DFT results

perovskite CaTiO3, (110) film at -2% biaxial strain, space group Pnma, pseudocubic axes a ≤ b by r2SCAN+rVV10 (remark: not checked against measurements) → a-axis length 3.811 Å, unit-cell dimension b 3.811 Å, unit-cell dimension c 3.733 Å, volume per formula unit 54.16 Å³, average cation–anion–cation bond angle between linked octahedra 153.3 °, greatest deviation of any interaxial angle from 90° 2.3 °
Zr-doped rocksalt Al0.75Sc0.25N with Zr on 12.5% of cation sites and charge-compensating cation vacancies on 4.17%, fully relaxed Al28Sc12Zr6N48 supercell, one special quasi-random structure by DFT (LDA) (remark: not checked against measurements) → cell length a 4.226 Å
hexagonal SrGaSn (P63/mmc) by DFT (r2SCAN) → cell length a 4.555 Å, cell length c 18.992 Å; vs experiment: a = 4.552, c = 18.664 Å (diffraction)
wurtzite GaN co-doped with Zn (12.5% of cation sites) and Zr (12.5% of cation sites), fully relaxed Ga36Zn6Zr6N48 supercell, one special quasi-random structure by r2SCAN+rVV10 (remark: not checked against measurements) → cell length a 3.248 Å, cell length c 5.197 Å
wurtzite Al0.75Sc0.25N co-doped with Ca (4.17% of cation sites) and Zr (4.17% of cation sites), fully relaxed Al32Sc12Zr2Ca2N48 supercell, one special quasi-random structure by r2SCAN+rVV10 (remark: not checked against measurements) → cell length a 3.273 Å, cell length c 5.025 Å
polar orthorhombic (Pca21) Hf0.25Zr0.75O2 with Ba on 6.25% of the cation sites and compensating vacancies on 3.12% of the O sites, stress-free, one quasi-random Zr23Hf7Ba2O62 cell by DFT (r2SCAN) (remark: not checked against measurements) → cell length a 5.323 Å, cell length b 5.060 Å, cell length c 5.151 Å
skutterudite RhP3 by DFT (r2SCAN) → cell length a 8.027 Å; vs experiment: a = 7.995 Å (skutterudite, 298 K)
a (110) superlattice of perovskite SrTiO3 and BaZrO3, 2 and 2 cation planes in turn, stress-free, space group P2, pseudocubic axes a ≤ b by DFT (LDA) (remark: not checked against measurements) → a-axis length 3.986 Å, unit-cell dimension b 4.002 Å, unit-cell dimension c 4.063 Å, volume per formula unit 64.82 Å³, average cation–anion–cation bond angle between linked octahedra 169.3 °, greatest deviation of any interaxial angle from 90° 0.1 °